Simulation summary

VCo2O4 [Cm] / r2SCAN+U / maximum atomic magnetic moment μ_max 2.53 Bohr magnetons / saturation magnetization 0.63 T / ferromagnetic stabilization energy relative to the lowest competing magnetic order -22 meV per magnetic atom [experimental value: VCo2O4 (spinel, Fd-3m): saturation moment per atom = 0.03 μB]
Cr2NaCl6 [P1] / r2SCAN+U / mass per unit volume 2.79 g/cm3 / formation energy ΔEcp relative to the most competing phases 88 meV per atom
V2BeO6 [Ama2] / r2SCAN+U / calculated minimum direct band gap 2.70 eV
RuNa2SbO6 [R-3] / DFT-HSE06 / calculated VBM–CBM gap 2.36 eV
IrSbP [P2_1/c] / r2SCAN+rVV10 / mean atomic volume 18.5 Å^3/atom
Ru2ThB2 [Fddd] / DFT-PBEsol / mean atomic volume 14.6 Å^3/atom
SnSeS [P3m1] / DFT-HSE06 / mean atomic volume 27.8 Å^3/atom
OsAc6I10 [P-1] / r2SCAN+rVV10 / maximum atomic magnetic moment μ_max 0.17 Bohr magnetons / saturation magnetization 0.00 T / ferromagnetic stabilization energy relative to the lowest competing magnetic order -20 meV per magnetic atom
BeRuMn2 [F-43m] / DFT-r2SCAN / shear modulus G 63 GPa / elastic modulus 166 GPa
Mn2BiNaO6 [R3] / r2SCAN+U / mass per unit volume 6.80 g/cm3 / density of states at the Fermi level 0.05 per eV per atom
GaBa2LiS4 [P2_1/m] / r2SCAN+rVV10 / calculated VBM–CBM gap 2.47 eV [experimental value: band gap = 3.54 eV (diffuse reflectance)]
Ti2BaSb2 [I4/mmm] / DFT-PBE / formation energy per atom -0.61 eV per atom
K2PbS3 [Cc], no spin / r2SCAN+rVV10 / shear modulus G 7 GPa / elastic modulus 19 GPa
IrHfLa [P4/nmm] / DFT-PBE / mean atomic volume 24.8 Å^3/atom
Sn2Au4Cs [Cmme] / DFT-r2SCAN / mean atomic volume 29.8 Å^3/atom
TlSbSe2 [P2_1/c] / DFT-r2SCAN / incompressibility 19 GPa
BiLi5S4 [R-3m] / r2SCAN+rVV10 / formation energy per atom -1.21 eV per atom
Pb3CdSr5 [P6_3/mcm] / DFT-r2SCAN / mass per unit volume 6.01 g/cm3 / formation energy ΔEcp relative to the most competing phases 71 meV per atom / cohesion energy 2.65 eV per atom / density of states at the Fermi level 0.77 per eV per atom
Al4ZnLiAs5 [I-4] / DFT-HSE06 / calculated minimum direct band gap 2.44 eV
NaGdTi2O6 [Pmn21], pair: Gd Na / PET-OMATPES, in a cluster expansion on structures that the potential relaxed and DFT didn't / cluster-expansion ordering energy based on a machine-learned interatomic potential -10 meV per atom
Pa2USn [I4/mcm] / DFT-r2SCAN / mean atomic volume 24.1 Å^3/atom
NbK3O4 [I-42m] / DFT-r2SCAN / energy change ΔE on splitting off solid K2O 1.40 eV per formula unit
Cu3U3P4 [I-43d] / DFT-PBE / mass per unit volume 9.77 g/cm3 / formation energy ΔEcp relative to the most competing phases 347 meV per atom / cohesion energy 4.68 eV per atom / density of states at the Fermi level 1.88 per eV per atom
sodium pyrosilicate [P-1] / a learned potential, on a structure that the potential relaxed and DFT didn't / mean atomic volume of the structure optimised with a machine-learned potential and not with DFT 13.64 Å^3/atom / MLFF formation energy E_form of the MLFF-optimised structure without DFT re-optimisation -2.439 eV per atom / energy relative to competing phases from a machine-learning potential, on a geometry optimized with the potential but not with DFT 60 meV per atom [experimental value: Na6Si2O7 (phase not stated): formation enthalpy = -3632 kJ/mol (298 K)]
PtSiSb [P2_13] / DFT-PBE / mass per unit volume 9.53 g/cm3 / formation energy ΔEcp relative to the most competing phases 108 meV per atom / cohesion energy 4.64 eV per atom / density of states at the Fermi level 0.52 per eV per atom
Sc2CuSi2 [P4/mbm] / DFT-r2SCAN / shear modulus G 76 GPa / elastic modulus 186 GPa
PbPdBa5Si [Fmmm] / DFT-r2SCAN / mean atomic volume 39.3 Å^3/atom
PbBi2O4 [Cmcm] / r2SCAN+rVV10 / formation energy per atom -1.26 eV per atom
matlockite-type barium fluoride chloride / r2SCAN+rVV10 / incompressibility 50 GPa [experimental value: bulk modulus = 45 GPa (powder, high-pressure X-ray diffraction)]
Ga5CoY [P4/mmm] / DFT-r2SCAN / mass per unit volume 6.96 g/cm3 / cohesion energy 3.74 eV per atom / density of states at the Fermi level 0.26 per eV per atom
OsBeB3 [R3m] / DFT-r2SCAN / calculated VBM–CBM gap 0.00 eV
Ge5As2Te2 [P-3m1] / r2SCAN+rVV10 / mass per unit volume 6.33 g/cm3 / cohesion energy 3.39 eV per atom / density of states at the Fermi level 0.19 per eV per atom